DFT results

wurtzite MgTe
functional: DFT-PBEsol
computed minimum direct energy gap: 2.407 eV
expt.: band gap 3.49 eV (β, wurtzite, direct)

monoclinic InGaAlP3 (indium gallium aluminum phosphide) [Cm], -3% uniaxial strain parallel to [010]
functional: DFT (r2SCAN)
remark: doubtful
electron effective mass m*: 0.36 mₑ

orthorhombic CoB (cobalt boride) [Cmcm], +2.4% uniaxial strain parallel to [100]
functional: DFT (LDA)
average volume per atom: 7.5 A^3/atom
expt.: unstrained CoB (Pnma): volume 7.86 Å³/atom (diffraction)

tetragonal HgH2 (mercury hydride) [P4_2/mnm]
functional: PET-MAD-S 1.6 (machine-learned potential)
VRH shear modulus G: 2.78 GPa
VRH Young's modulus: 7.19 GPa
elastic modulus C11: 5.78 GPa
elastic modulus C12: 4.75 GPa
elastic modulus C13: 6.11 GPa
elastic modulus C33: 12.41 GPa

orthorhombic TlI (thallium iodide) [Cmcm]
functional: LDA (VWN)
computed minimum direct energy gap: 1.872 eV
expt.: band gap 2.79 eV

Zn3SeTe2 [P3m1]
functional: DFT-PBE
electron effective mass m*: 0.11 mₑ

trigonal NbSrAsO6 [P312]
functional: DFT-PBE
softest optical mode frequency at q = 0 (negative if unstable): 43.08 cm^-1
mean high-frequency relative permittivity: 4.103
zero-frequency electronic refractive index (directional average): 2.026
Δn (n_e − n_o): -0.376

cubic Si3C5 [P-43m]
functional: GFN1-xTB (tight binding)
softest optical mode frequency at q = 0 (negative if unstable): 356.2 cm^-1